DFT results

When LiGaS2 [Pmn2_1] is calculated with DFT (PBEsol), the mean atomic volume is 20.3 A^3/atom. As measured, LiGaS2 (Pna21) has a volume of 19.90 Å³/atom (diffraction).
When BeAlB [F-43m] is calculated with PET-OMat-S (machine-learned potential), the mean atomic volume is 10.2 A^3/atom.